Simulation summary

compound & symmetry & system & functional & remark & result & expt. \\
\hline
AgLiSb₂F₁₂ & R3̄m & at 7.5 GPa & HSE06@PBE & - & calculated band gap 3.6 eV & - \\
Mg2Zn3O5 & R3m & - & mBJ & - & harmonic mean of the directional hole effective masses 1.419 mₑ & - \\
Sc₃LaN & Pm3̄m & - & revTPSS & doubtful: it includes the strain energy of another functional's geometry & E_form -0.5 eV per atom & - \\
Ga₂S₃ & R3̄c & on the lattice of In2S3 & PBE & - & average nearest-neighbor distance 2.635 angstrom; average of the 6 shortest interatomic distances from the Ga site 2.647 angstrom & - \\
rock-salt AgCl & Fm-3m & - & LDA & - & atomic volume 19 A^3/atom & volume = 21.33 Å³/atom (diffraction) \\
Si₂CGe & Pm & - & PBEsol & - & near-Fermi-level density of states (DOS, window half-width ≈ 0.4 eV) 0.132 states/eV per atom & - \\
HfZrSnSe6 & P3m1 & - & GW (G0W0 from PBE) & - & calculated band gap 1.1 eV & - \\
MoMnB₄ & Pmmm & - & PET-OMat-S (machine-learned potential) & - & atomic volume 8 A^3/atom & - \\
zincblende CuI & - & -0.75% biaxial strain in the (111) plane & r2SCAN & - & atomic volume 27 A^3/atom & unstrained CuI (F-43m): volume = 29.08 Å³/atom (diffraction) \\
In₄PAs₃ & Cmm2 & +3.6% biaxial strain in the (100) plane, other dimensions held & GFN1-xTB (tight binding) & without LO-TO splitting & highest phonon wavenumber at q = 0 (without LO–TO splitting) 293 cm⁻¹ & - \\
In₂ScAlN₄ & I4̄ & - & MACE-MPA-0 (machine-learned potential) & - & G_VRH 52.55 GPa; Young's modulus E in the Hill approximation 138.4 GPa; elastic constant C11 169.8 GPa; elastic constant C12 106.4 GPa; elastic constant C13 102.9 GPa; elastic constant C33 170.4 GPa & - \\
Ti₅Se₄ & I4/m & +1.5% biaxial strain in the (001) plane & r2SCAN & - & perpendicular strain ε_⊥ along the (001) normal -0.881 % & - \\
HfTaMoC₃ & C2/c & -1% uniaxial strain along [010] & PBE & - & atomic volume 11 A^3/atom & - \\
cubic SnTe & - & -1% biaxial strain in the (110) plane & revPBE & - & atomic volume 33 A^3/atom & unstrained SnTe (Fm-3m): volume = 31.55 Å³/atom (diffraction) \\
CdZnTe₂ & P3m1 & -0.8% biaxial strain in the (0001) plane & PBE+D3(BJ) & - & harmonic mean of the directional hole effective masses 0.222 mₑ & - \\
GeSi₁₁ & Cm & +1.2% biaxial strain in the (001) plane & PBE & - & harmonic mean of the directional hole effective masses 0.202 mₑ; elastic strain energy 3.292 meV/atom; avg. in-plane stress (+ = tension) 2.100 GPa & - \\
half-Heusler LuNiSb & F-43m & - & LDA & - & calculated band gap 0.2 eV & - \\
LaIrP & I41md & -2.25% biaxial strain in the (110) plane & r2SCAN & - & perpendicular strain ε_⊥ along the (110) normal 2.587 % & - \\
MgZn₃O₄ & P3m1 & - & MACE-MPA-0+D3(BJ) (machine-learned potential) & - & atomic volume 12 A^3/atom & - \\
Ga₂SeS & - & 2D sheet & GLLB-SC & - & calculated band gap 3.3 eV & - \\
anatase-type SnO₂ & - & -1.2% biaxial strain in the (001) plane & r2SCAN & - & softest optical mode frequency at q = 0 (negative if unstable) 154.4 cm⁻¹; direction-averaged optical dielectric constant 3.742; directionally averaged long-wavelength refractive index 1.935 & unstrained SnO2 (rutile, P42/mnm): electronic permittivity = 4, refractive index = 2 (approximate) \\
SrZnOS & R3m & at 4 GPa & PBEsol & - & calculated band gap 2.0 eV & - \\
FeCoNi & Imm2 & -0.5% uniaxial strain along [010] & PBEsol & - & magnetic moment per atom 1.6 μB per atom & unstrained Fe0.333Co0.333Ni0.333 (alloy, Fm-3m): saturation moment per atom = 1.702 μB (5 K, SQUID magnetometry) \\
Ga-II & I4̄3d & -1% biaxial strain in the (111) plane & PET-OMAD-S (machine-learned potential) & - & elastic strain energy -1.383 meV/atom; avg. in-plane stress (+ = tension) 0.207 GPa & - \\